Within r2SCAN+D4, a neutral missing Cd atom (v_Cd) (site 2 of 2) in ordered Cd0.75Zn0.25O [Cmmm, no. 65] (32 atoms per supercell, pure elements as reference) is found to have a formation energy of 4.49 eV.
MoNi2Si3 [Pmc21] was studied in HSE06, where its near-Fermi-level density of states (DOS, window half-width ≈ 0.4 eV) equals 0.163 states/eV per atom.
Within r2SCAN+SOC, the (001) surface of La4Y4Sc [I4/mmm] (7.6 Å film) is found to have a theoretical VBM–CBM gap of 0.00 eV.
Ga substituting for Au in In2Au2Sn [P-3m1] (1 in 12) was studied in PET-OMat-S (machine-learned potential), where its substitution energy equals 0.61 eV.
a (10-10)-oriented CrRh5 surface [P-62m, no. 189] (16.0 Å thick film) was studied in HSE12s, where its theoretical VBM–CBM gap equals 0.00 eV.
NaCuClI [P3m1, no. 156] was studied in PBEsol, where its theoretical widest DOS gap near the Fermi level EF equals 1.486 eV and its theoretical energy of the lowest unoccupied state relative to the highest occupied state equals 1.486 eV.
Rb2TlBr3 [Immm, no. 71] was studied in TM (remark: doubtful: it includes the strain energy of another functional's geometry), where its formation energy from the elements equals -1.59 eV atom⁻¹.
Within LDA, a neutral missing Zn atom (v_Zn) (site 2 of 3) in CdZn5O6 [C222, no. 21] (calculated in a cell of 24 atoms) (remark: doubtful: the moment doesn't fit the electron count, so bands are partly filled on this k-mesh) is found to have a net spin magnetization integrated over the cell of 1.793 Bohr magnetons and a maximum local spin moment of 0.359 Bohr magnetons.
A neutral missing Sr atom (v_Sr) in SrCuF4 [I4/mcm, no. 140] (calculated in a cell of 24 atoms) was studied in r2SCAN, where its maximum local spin moment equals 0.522 Bohr magnetons.
Within PBEsol, NpPd5Al2 [I4/mmm, no. 139] (remark: not the ground state) is found to have a near-Fermi-level density of states (DOS, window half-width ≈ 0.4 eV) of 1.067 states/eV per atom, a near-EF spin polarization of 75.91 % and a maximum local spin moment of 3.307 Bohr magnetons.
Within r2SCAN+SOC, the (10-10) surface of HfPo [P63/mmc] (6.4 Å film) (remark: doubtful: the gap is so narrow that the bands may be crossed or inverted) is found to have a theoretical Eg (direct) of 0.315 eV.
Within PBEsol, a neutral B vacancy in AlB3N4 [P-43m] (32-atom cell) is found to have a theoretical widest DOS gap near the Fermi level EF of 3.176 eV and a theoretical energy of the lowest unoccupied state relative to the highest occupied state of 0.000 eV.
Within PET-OMat-S (machine-learned potential), Rh2Zn4GeSi [P-6m2, no. 187] is found to have a frequency of the lowest Γ-point optical mode (negative values denote imaginary frequencies) of 75.40 cm-1.
Within HSE06, Ag3AsO4 [R3c] (remark: doubtful) is found to have a mean atomic volume of 14.8 Å³ per atom. Experimentally, Ag3AsO4 (P-43n) has a volume of 14.31 Å³/atom (diffraction).
K3InF4 [R3m, no. 160] was studied in PBEsol, where its ΘD (elastic) equals 228.7 K.
Ti5In4Al [P4/mmm] was studied in HSE12s, where its near-Fermi-level density of states (DOS, window half-width ≈ 0.2 eV) equals 0.492 states/eV per atom.
Within HSE06, Ge substituting for Sb in SrRu4Sb12 [Im-3] (1 in 24) is found to have a near-Fermi-level density of states (DOS, window half-width ≈ 0.4 eV) of 0.375 states/eV per atom.
a (110)-oriented RuIr3 surface [P4/mmm, no. 123] (3.8 Å thick film) was studied in PBEsol, where its WF equals 5.64 eV.
Within r2SCAN, a (010) slab of WIrRh (thickness t ≈ 9 Å (ordered-cell indices), Ru substitution at the outermost Ir sites) is found to have a WF of 4.97 eV.
Neutral antisite Al on the Ag sublattice (Al_Ag) (next to 5 Ag and 7 Al) in Ag3Al5 [P2/m, no. 10] (calculated in a cell of 32 atoms) was studied in r2SCAN+rVV10, where its near-Fermi-level density of states (DOS, window half-width ≈ 0.4 eV) equals 0.290 states/eV per atom.
Within HSE12, Ba2Se3 [Cmc21] is found to have a theoretical VBM–CBM gap of 2.02 eV.
Within HISS, GaAl5As2Sb4 [P3m1] is found to have a theoretical widest DOS gap near the Fermi level EF of 1.106 eV and a theoretical energy of the lowest unoccupied state relative to the highest occupied state of 1.106 eV.
Within HSE06, a (010)-oriented SrRh2B2 surface [Fddd, no. 70] (9.3 Å thick film) is found to have a WF of 3.79 eV.
Within r2SCAN, a neutral missing Mg atom (v_Mg) (site 2 of 2) in Mg2Sc3GaO8 [Cm, no. 8] (calculated in a cell of 28 atoms) is found to have an average outward relaxation of the first-neighbor shell around the defect of 0.215 Å and a largest displacement magnitude among host-lattice atoms of 0.369 Å.